DFT (PBE) predicts that wurtzite GaN (space group P63mc, No. 186) has an a of 3.218 Å and a c lattice constant of 5.242 Å. When it is measured, a = 3.19, c = 5.177 Å (hexagonal, polycrystal, powder X-ray diffraction).
DFT (PBEsol) predicts that a neutral vacant Br site in CsVBr3 (space group P63/mmc, No. 194) (simulation box of 30 atoms) (remark: not the ground state) has a net spin magnetisation per cell of 19 μB and a maximum local spin moment of 2.624 μB.
DFT-LDA gives Si substituting for C (site 2 of 2) in TiMoCN (space group P3m1, No. 156) (1-in-8 replacement) (remark: doubtful: it includes the strain energy of another functional's geometry) a substitutional energy of 2.2 eV.
mBJ predicts that ordered CdAl1.5Ga0.5S4 (space group C2, No. 5) has a calculated E_gap of 3.8 eV.
SCAN gives Al6SbP2As3 (space group P31m) (remark: doubtful: it includes the strain energy of another functional's geometry) a formation enthalpy of -0.6 eV per atom.
DFT (PBEsol) gives a neutral Sn vacancy (next to 3 Si and 1 Sn) in Sn3Si5 (space group Amm2) (32-atom cell, Si-rich) an E_form of 2.1 eV.
SCAN gives a neutral Te vacancy (site 2 of 4) in MgCd4STe4 (space group Cm) (30-atom cell, from the pure elements) (remark: doubtful: it includes the strain energy of another functional's geometry) an E_form of 2.9 eV.
PET-MAD-S 1.6 (machine-learned potential) gives PdAuSn6Bi2 (space group P2) a formation enthalpy of 0.0 eV per atom.
rev-vdW-DF2 gives a two-dimensional crystal of GeSb2Se2Te2 (space group R3m, No. 160) (layer number N = 1) a formation enthalpy of -0.1 eV per atom.
SevenNet-l3i5 (machine-learned potential) gives Co3Fe2Ni (space group Pmm2, No. 25) a volume of 11 Å³ per atom.
DFT (PBEsol) predicts that a (11-20) slab of GaAlNAs (space group P3m1, No. 156) (thickness t = 3.5 Å) has a mean nearest-neighbour distance of 1.956 Å, a height difference between the highest and lowest nuclei in the film of 2.941 Å and a shortest interatomic contact of 1.787 Å.
DFT (PBEsol) gives LaScO3 (space group P63/mmc, No. 194) an a of 3.738 Å, a c lattice constant of 12.22 Å, a mass density of 5.209 g/cc, a mean nearest-neighbour distance of 2.119 Å and a shortest interatomic contact of 2.014 Å. Measurements on LaScO3 (perovskite, Pnma) find a density of 5.786 g/cm³ (from unit-cell volume).
r2SCAN meta-GGA gives a neutral P-on-Ga antisite (next to 1 As and 3 P) in CuPt-ordered GaP0.5As0.5 (space group R3m, No. 160) (28-atom supercell, elemental reference states) (remark: doubtful: it includes the strain energy of another functional's geometry) an E_form of 3.0 eV.
GLLB-SC gives a two-dimensional crystal of α-GeS (3L) a calculated smallest direct gap of 2.625 eV. Experimentally, bulk GeS (Pnma) has a smallest direct gap of 1.59 eV (single crystal, 295 K, photoreflectance).
DFT (PBE) predicts that a two-dimensional crystal of SnBiSbTe4 (space group R3m, No. 160) (2L) (remark: doubtful) has an electron affinity of 4.3 eV.
PET-MAD-S 1.6+D3(BJ) (machine-learned potential) predicts that B6P5As (space group Cm, No. 8) has a bulk modulus B of 168 GPa.
DFT (PBEsol) gives O substituting for N in TiHfCN (space group R3m) (14.3% O) a density of states within about 0.4 eV of the Fermi energy of 0.297 states/eV per atom.
MACE-MPA-0+D3(BJ) (machine-learned potential) predicts that Nb2SeS3Br4 (space group Cm) has a formation enthalpy of -1.0 eV per atom.
DFT-LDA predicts that In substituting for Sn in Cu3Sn (space group P63/mmc, No. 194) (1-in-6 replacement) has a density of states within about 0.4 eV of the Fermi energy of 0.266 states/eV per atom.
DFT-LDA predicts that a slab cut parallel to the (110) plane of In (approx. thickness 15 Å, Sb instead of the outermost In) has a work function φ of 4.9 eV.
DFT (PBEsol) gives the (001) surface of CoB (space group Pnma) (3.9 Å film) a mean nearest-neighbour distance of 1.857 Å, a height difference between the highest and lowest nuclei in the film of 2.654 Å and a shortest interatomic contact of 1.739 Å.
r2SCAN+D3(BJ) gives In3Ga3Se2Te4 (space group Cm, No. 8) a formation enthalpy of -0.5 eV per atom.
r2SCAN meta-GGA gives a (11-20) slab of MnZn4Se5 (space group R3m, No. 160) (thickness t = 6.1 Å) a surface energy per unit area of 0.5 J m⁻².
DFT (PBEsol) predicts that Cl substituting for Se in InSe (space group Pnnm, No. 58) (1-in-16 replacement) has an a of 4.228 Å, a lattice parameter b of 11.35 Å, a c lattice constant of 4.130 Å, a mean distance between the dopant and its 3 nearest neighbours of 2.852 Å and an atomic volume change ΔΩ/Ω0 of -2.821 %.